Computed values

PtCuPTe2 (space group Cmc2_1, orthorhombic) (+2% biaxial strain in the (100) plane, other dimensions held) was studied in DFT-r2SCAN, where its mean NN distance equals 2.515 Å, its shortest Te nearest-neighbour distance equals 2.526 Å and its maximum first-shell Te–neighbour separation r_max equals 2.758 Å.
URuIn5 (space group P4/mmm, tetragonal) was studied in optB86b-vdW (remark: not the ground state; doubtful: it includes the strain energy of another functional's geometry), where its heat of formation equals 0.0 eV per atom.
CeRuBiO (space group P4/nmm, tetragonal) was studied in MS1, where its heat of formation equals -1.5 eV per atom.
Measurements on unstrained FeS (phase not stated) find a bulk modulus of 73 GPa. FeS (space group P-6m2, hexagonal) (on the lattice of TiS) was studied in DFT-PBEsol, where its bulk modulus B0 equals 63 GPa.
Sr3HfTiMnO9 (space group P3m1) was studied in DFT-HSE06, where its maximum site-projected spin moment equals 2.901 Bohr magnetons.
Within DFT-PBEsol, Hf2Ti2C3O (space group R-3m, rhombohedral) (at 15 GPa) is found to have an elastic constant C33 of 489.9 GPa, an elastic constant C44 of 202.3 GPa, a polycrystalline Poisson's ratio ν (Hill average) of 0.239, a polycrystalline longitudinal elastic wave velocity vl of 7.409 km s⁻¹, a transverse sound velocity vt of the polycrystalline aggregate of 4.338 km s⁻¹ and a θD from elastic constants of 655.2 K.
Within DFT-PBEsol, Mg6TiO8 (space group Fm-3m) is found to have a frequency of the lowest Γ-point optical mode (negative values denote imaginary frequencies) of 189.9 cm-1.
Within PET-OMAD-S (machine-learned potential), Ag7Ge (space group Fm-3m, cubic) (+1% biaxial strain in the (001) plane, other dimensions held) is found to have an energy relative to the unstrained structure of 2.431 meV atom⁻¹ and a mean in-plane normal stress in the tension-positive convention of 2.267 GPa.
C8H6N2O2Se4 (space group P-1) (at 1.5 GPa) was studied in PBEsol+D3, where its mh* (harmonic average over directions) equals 0.297 m₀.
Within DFT-HSE06, ZnLuAlSe4 (space group I-4, tetragonal) is found to have a heat of formation of -1.2 eV per atom.
Cu6SnMoS8 (space group F-43m, cubic) (at 6 GPa) was studied in DFT-r2SCAN, where its average volume per atom equals 18 Å³/atom.
Ga5AlP2Sb4 (space group C2) (-2.4% biaxial strain in the (001) plane) was studied in DFT-PBEsol, where its average volume per atom equals 25 Å³/atom.
CoCuAl4 (space group C2/m, monoclinic) was studied in PBEsol+DMFT, where its largest persistent d-electron local moment in the paramagnet equals 0.065 Bohr magnetons, its largest equal-time local magnetic moment of any d shell equals 1.341 Bohr magnetons and its quasiparticle mass enhancement 1/Z equals 1.127.
Within sX-LDA, Li2BeSiTe4 (space group P1, triclinic) (+4.5% biaxial strain in the (001) plane, other dimensions held) is found to have a calculated Eg^dir of 0.995 eV.
C16H22O8 (space group P-1, triclinic) was studied in MACE-MPA-0+D3(BJ) (machine-learned potential), where its bulk modulus B0 equals 14 GPa.
Within r2SCAN-L, CaNiO2 (space group P4/mmm, tetragonal) is found to have a heat of formation of -2.0 eV per atom.
FePt2Ag (space group P4/mmm, tetragonal) was studied in DFT-PBEsol, where its MAE density (easy axis if positive) equals 11.12 MJ/m³, its orbital part of the moment on the most strongly magnetic element equals 0.054 Bohr magnetons, its polycrystalline Poisson's ratio ν (Hill average) equals 0.341, its polycrystalline longitudinal elastic wave velocity vl equals 4.355 km s⁻¹, its transverse sound velocity vt of the polycrystalline aggregate equals 2.140 km s⁻¹ and its θD from elastic constants equals 293.1 K.
Within LDA+U, MnPdPtO6 (space group P-31c, trigonal) (spins alternating (0001) planes) is found to have a maximum site-projected spin moment of 3.057 Bohr magnetons.
Pd2SbTe3 (space group P-3m1, trigonal) was studied in PET-OMat-S (machine-learned potential), where its bulk modulus B0 equals 53 GPa.
Within DFT-PBEsol, YCuTe2 (space group C2/m, monoclinic) (remark: doubtful: the gap is so narrow that the bands may be inverted) is found to have an electron effective mass of 0.36 m₀.
Within DFT-PBEsol, Rb2Al2PbSn (space group P4mm, tetragonal) is found to have a calculated band gap Eg of 0.0 eV.
Hf2CrN (space group P6_3/mmc, hexagonal) was studied in DFT-PBEsol (remark: not the ground state), where its mean density of states in a window of roughly ±0.2 eV centred on EF equals 0.593 states/eV per atom, its spin polarization P close to the Fermi level equals -9.37 % and its maximum site-projected spin moment equals 2.086 Bohr magnetons.
Within DFT-HSE06, RuCo2NiSi2 (space group P3m1, trigonal) (remark: doubtful) is found to have an average volume per atom of 11 Å³/atom.
Measurements on C6H12N3OP (R3m) find a volume of 7.89 Å³/atom (diffraction). Within HSE06+D3, C6H12N3OP (space group R3m, rhombohedral) is found to have an average volume per atom of 8 Å³/atom.
Within DFT-r2SCAN, Fe11Si (space group Cmmm, orthorhombic) (at 9 GPa) is found to have a maximum first-shell Fe–neighbour separation r_max of 2.447 Å and a volumetric strain of -4.411 %.
Sr2Pt3AuGa4 (space group P-4m2) (+1% biaxial strain in the (001) plane) was studied in DFT-r2SCAN, where its average volume per atom equals 20 Å³/atom.
Within DFT-r2SCAN, LaTaP2 (space group R-3m, rhombohedral) is found to have a calculated band gap Eg of 0.0 eV.
ZnGeAs2 (space group P-4m2) was studied in PBEsol+D3, where its mean density of states in a window of roughly ±0.2 eV centred on EF equals 0.056 states/eV per atom.
CaNbNO2 (space group I4/mcm, tetragonal) was studied in DFT (LDA), where its electron effective mass equals 0.30 m₀.
Within DFT-r2SCAN, B5PAs2Sb2 (space group I-4m2, tetragonal) is found to have a bulk modulus B0 of 128 GPa.
Within DFT-r2SCAN, ScGe2 (space group Cmcm, orthorhombic) is found to have an average volume per atom of 18 Å³/atom.
Within CHGNet 0.3.0 (machine-learned potential), VGe2 (space group P6222) is found to have an average volume per atom of 15 Å³/atom.